First-principles data

- In3SbO7 (Cmcm): r2SCAN meta-GGA gap slope with pressure 34.5 meV/GPa, calculated gap slope with log volume -6.20 eV, calculated least direct gap slope with log volume -5.36 eV, hydrostatic bulk modulus 180 GPa
- Pb2Pd(SeO3)2Cl2 (P2_1/c): r2SCAN meta-GGA gap slope with pressure -21.1 meV/GPa, calculated gap slope with log volume 0.73 eV, calculated least direct gap slope with log volume 0.74 eV, hydrostatic bulk modulus 34.8 GPa
- TeSe2 (C2): r2SCAN+rVV10 gap slope with pressure -202 meV/GPa, calculated gap slope with log volume 3.47 eV, calculated least direct gap slope with log volume 4.13 eV, hydrostatic bulk modulus 17.2 GPa
- strontium magnesium tungstate (Fm-3m): r2SCAN meta-GGA gap slope with pressure 8.5 meV/GPa, calculated gap slope with log volume -1.24 eV, calculated least direct gap slope with log volume -1.38 eV, hydrostatic bulk modulus 146 GPa
- sulfospurrite (calcium sulfosilicate): r2SCAN meta-GGA gap slope with pressure 58.8 meV/GPa, calculated gap slope with log volume -4.55 eV, calculated least direct gap slope with log volume -4.81 eV, hydrostatic bulk modulus 77.4 GPa
- monazite lanthanum chromate(V): r2SCAN+U gap slope with pressure 5.0 meV/GPa, calculated gap slope with log volume -0.52 eV, log moment slope with log volume 0.23, hydrostatic bulk modulus 105 GPa
- Mg2ZnF6 (Pnnm): r2SCAN meta-GGA gap slope with pressure 38.0 meV/GPa, calculated gap slope with log volume -2.45 eV, calculated least direct gap slope with log volume -3.05 eV, hydrostatic bulk modulus 64.4 GPa
- Zn2TeSe (P-4m2): r2SCAN+rVV10 gap slope with pressure 44.5 meV/GPa, calculated gap slope with log volume -2.63 eV, calculated least direct gap slope with log volume -2.63 eV, hydrostatic bulk modulus 59.2 GPa [experiment: ZnSe0.5Te0.5 (alloy, F-43m): pressure slope of the gap 76 meV/GPa]
- Cs2KPdF6 (I4/mmm): r2SCAN meta-GGA gap slope with pressure -16.4 meV/GPa, calculated gap slope with log volume 0.63 eV, calculated least direct gap slope with log volume 0.65 eV, log moment slope with log volume 0.01, hydrostatic bulk modulus 38.6 GPa
- BaSrSn (F-43m): r2SCAN meta-GGA gap slope with pressure -50.7 meV/GPa, calculated gap slope with log volume 1.21 eV, calculated least direct gap slope with log volume 1.21 eV, hydrostatic bulk modulus 23.9 GPa
- BiInF4 (I4_1/amd): r2SCAN meta-GGA gap slope with pressure -44.4 meV/GPa, calculated gap slope with log volume 3.07 eV, calculated least direct gap slope with log volume 3.50 eV, hydrostatic bulk modulus 69.1 GPa
- NaSmS2 (R-3m): r2SCAN meta-GGA (remark: 4f levels left out) gap slope with pressure -45.5 meV/GPa, calculated gap slope with log volume 2.05 eV, calculated least direct gap slope with log volume 1.89 eV, hydrostatic bulk modulus 45.1 GPa
- Zn2SnSe4 (P-42m): r2SCAN+rVV10 gap slope with pressure 6.0 meV/GPa, calculated gap slope with log volume -0.28 eV, calculated least direct gap slope with log volume -0.28 eV, hydrostatic bulk modulus 46.3 GPa
- NaRuH2Cl8 (C2/m): r2SCAN+rVV10 gap slope with pressure -196 meV/GPa, calculated gap slope with log volume 2.31 eV, calculated least direct gap slope with log volume 1.07 eV, log moment slope with log volume 0.22, hydrostatic bulk modulus 11.8 GPa
- RbZnBe3F9 (P-6c2): r2SCAN meta-GGA gap slope with pressure 14.0 meV/GPa, calculated gap slope with log volume -0.75 eV, calculated least direct gap slope with log volume -0.69 eV, hydrostatic bulk modulus 53.6 GPa
- CaMo2O4 (Pnma): r2SCAN+U gap slope with pressure -8.3 meV/GPa, calculated gap slope with log volume 1.37 eV, calculated least direct gap slope with log volume 1.37 eV, log moment slope with log volume 0.35, hydrostatic bulk modulus 166 GPa
- C7H6ClNO4S (P-1): r2SCAN+rVV10 gap slope with pressure -137 meV/GPa, calculated gap slope with log volume 2.10 eV, calculated least direct gap slope with log volume 1.91 eV, hydrostatic bulk modulus 15.3 GPa
- Y2MgS4 (Pnma): r2SCAN meta-GGA gap slope with pressure -24.2 meV/GPa, calculated gap slope with log volume 1.60 eV, calculated least direct gap slope with log volume 1.60 eV, hydrostatic bulk modulus 66.0 GPa
- C12H8Br2O (Ccc2): r2SCAN+rVV10 gap slope with pressure -143 meV/GPa, calculated gap slope with log volume 1.45 eV, calculated least direct gap slope with log volume 1.43 eV, hydrostatic bulk modulus 10.2 GPa
- strontium tungstate (P2_1/c): r2SCAN meta-GGA gap slope with pressure 7.9 meV/GPa, calculated gap slope with log volume -0.43 eV, calculated least direct gap slope with log volume -0.42 eV, hydrostatic bulk modulus 54.3 GPa [experiment: SrWO4 (scheelite, I41/a): pressure slope of the gap 3.7 meV/GPa (direct gap), bulk modulus 63 GPa (powder, ADXRD in diamond-anvil cell)]
- monoclinic Cu2SiS3 (Cc): r2SCAN meta-GGA gap slope with pressure 65.0 meV/GPa, calculated gap slope with log volume -5.76 eV, calculated least direct gap slope with log volume -5.76 eV, hydrostatic bulk modulus 88.6 GPa
- Co2P2O7·2H2O (P21/c): r2SCAN+U gap slope with pressure -11.4 meV/GPa, calculated gap slope with log volume 0.80 eV, calculated least direct gap slope with log volume 0.81 eV, log moment slope with log volume 0.00, hydrostatic bulk modulus 70.9 GPa
- Cs3B6H12Se4Br (P6_3mc): r2SCAN meta-GGA gap slope with pressure 52.1 meV/GPa, calculated gap slope with log volume -0.65 eV, calculated least direct gap slope with log volume -0.69 eV, hydrostatic bulk modulus 12.4 GPa
- V2WBr12 (C2/m): r2SCAN+U+rVV10 gap slope with pressure -76.1 meV/GPa, calculated gap slope with log volume 1.28 eV, calculated least direct gap slope with log volume 1.38 eV, log moment slope with log volume 0.05, hydrostatic bulk modulus 16.8 GPa